Computed values

| Compound | Symmetry | Theory | Remark | Result | measured |
|---|---|---|---|---|---|
| tetragonal Co2IrGa2 | #123 | DFT (LDA) | the magnetic order is undecided | site magnetic moment (max.) 1.61 μ_B; volume magnetization μ0M 0.32 T; magnitude of the spin polarisation P at the Fermi energy 58 %; magnetic energy difference ΔE = E_other − EFM (lowest-energy other order) 0.0 meV per magnetic atom | - |
| trigonal Na2PdC2 | #164 | HSEsol | - | theoretical Eg (direct) 1.68 eV; D_calc 3.30 g cm⁻³; formation energy with respect to competing phases 83 meV per atom | smallest direct gap 2.09 eV (powder, diffuse reflectance) |